| crystal | space group | case | theory | remark | result | experiment |
|---|---|---|---|---|---|---|
| InAg2Sr2 | C2/c | - | PBEsol | - | density of states within about 0.2 eV of the Fermi energy 0.618 states/eV per atom | - |
| W2AgLaO8 | I-4 | - | LDA | - | effective mass of electrons 1.21 mₑ | - |
| AlRuLa2O6 | R-3 | - | SevenNet-0 (machine-learned potential) | - | formation energy -2.70 eV atom⁻¹ | - |
| AlCo2FeC | P2/m | Mo substitutional on Fe (MoFe), 1 in 6 | MACE-MPA-0 (machine-learned potential) | - | substitution energy E_sub 0.92 eV | - |
| Fr5HF4 | I4/m | - | PET-MAD-S 1.6 (machine-learned potential) | - | Voigt–Reuss–Hill shear modulus 9.51 GPa; modulus of elasticity (Hill average) 25.04 GPa; C11 36.03 GPa; C12 15.48 GPa; C13 14.88 GPa; C33 42.29 GPa | - |
| Ir6SrSiAs3 | P-6m2 | neutral vacancy on the As sublattice (VAs), 33-atom cell, from the pure elements | r²SCAN | - | formation energy E_f 2.34 eV | - |
| MnV3Zr2 | R-3m | Hf substitutional on Zr (Hf(Zr)), 1 in 8 | r²SCAN | - | density of states within about 0.4 eV of the Fermi energy 1.038 states/eV per atom | - |
| Sn4Au | - | (010) film, about 12 Å thick | HSE06 | - | computed E_gap 0.00 eV | - |
| InCuAu(001) | I4/mmm | 20.4 Å film | PET-MAD-S 1.6 (machine-learned potential) | - | surface formation energy 0.72 J/m^2 | - |
| BiPtBaO6 | P312 | neutral vacancy on the O sublattice (VO), 27-atom cell | PBEsol | - | density of states within about 0.4 eV of the Fermi energy 0.498 states/eV per atom | - |
| MgBaS2(100) | Pnma | 3.6 Å film | HSE06 | - | valence band maximum below the vacuum level 5.33 eV | - |
| WNbS3Se | Pm | sheet, 1 layer | r2SCAN+D3(BJ) | - | nearest-neighbor distance averaged over all atoms 2.437 Å; separation of the outermost nuclei along the surface normal 3.251 Å; unit cell dimension a 3.299 Å; lattice parameter b 5.715 Å | - |
| NbRhO4 | P2/c | - | HSE06 | - | average volume per atom 10.9 Å³ per atom | - |
| Hf2NbS3Te3 | P3m1 | - | r2SCAN+D3(BJ) | - | unit cell dimension a 3.687 Å; cell length c 19.16 Å | - |
| Ge2O3 | R-3 | sheet, 2 layers | mBEEF | - | computed E_gap 3.82 eV | - |
| Pb2CdTe3 | Immm | (001) surface, 6.6 Å film | HSE06 | - | computed E_gap 0.26 eV | - |
| Y2MgTe4(110) | C2/m | 12.2 Å film | HISS | - | electron affinity χ 3.63 eV | - |
| Ga2AlN2P | Imm2 | (100) surface, 8.5 Å film | r²SCAN | - | surface formation energy 1.06 J/m^2 | - |
| AgPrSb2 | P4/nmm | - | PBEsol | - | unit cell dimension a 4.330 Å; cell length c 10.36 Å; mass per unit volume 8.416 g/cc; nearest-neighbor distance averaged over all atoms 2.985 Å; minimum nearest-neighbour distance 2.850 Å | a = 4.349, c = 10.67 Å (polycrystal, quoted from Sologub et al.) |
| CaCO3(001) | P-1 | 18.7 Å film | r2SCAN+rVV10 | - | valence band maximum below the vacuum level 6.31 eV | - |
| AlIn3As3Sb | Pm | neutral In antisite on the Sb site (InSb), 32-atom cell, from the pure elements | optB88-vdW | doubtful: it includes the strain energy of another functional's geometry | formation energy E_f 1.32 eV | - |
| Al2Cu3NiHf2 | P3m1 | - | PBEsol | without LO-TO splitting | top zone-centre optical mode 341 1/cm | - |
| MgCo2Si | Immm | - | HSE06 | - | density of states within about 0.4 eV of the Fermi energy 0.271 states/eV per atom; Voigt–Reuss–Hill shear modulus 132.9 GPa; modulus of elasticity (Hill average) 323.8 GPa; C11 365.2 GPa; C12 104.5 GPa; C44 134.6 GPa | - |
| WTe2 | P-6m2 | sheet, 2 layers | rVV10 | - | direction-averaged hole mass mh (harmonic mean) 0.421 mₑ | - |
| AcAt3 | - | (0001) film, about 12 Å thick, with Cl for the outermost At | sX-LDA | - | computed E_gap 2.56 eV | - |
| SnNiBa(001) | P213 | 3.4 Å film | MGGAC | - | valence band maximum below the vacuum level 3.42 eV | - |
| Nb2Te3 | C2/m | (100) surface, 6.2 Å film | r²SCAN | - | vacuum work function 4.68 eV | - |
| GaAuS2(11-20) | R-3m | 3.6 Å film | r²SCAN | - | computed Eg (direct) 2.785 eV | - |
| TaSe2 | P-6m2 | sheet, 2 layers | HSE06+D3(BJ) | - | computed E_gap 0.00 eV | bulk TaSe2 (2H, P63/mmc): band gap 0 eV (a metal, no gap) |
| Y3AlSe2 | Immm | - | HSE06 | - | density of states within about 0.2 eV of the Fermi energy 0.179 states/eV per atom | - |
| YbNi2Si2 | I4/mmm | - | PBEsol | - | density of states within about 0.2 eV of the Fermi energy 1.381 states/eV per atom | - |
| D019 InTi3 | - | Zr substitutional on In (ZrIn), 16.7% Zr | r²SCAN | - | density of states within about 0.4 eV of the Fermi energy 1.109 states/eV per atom | - |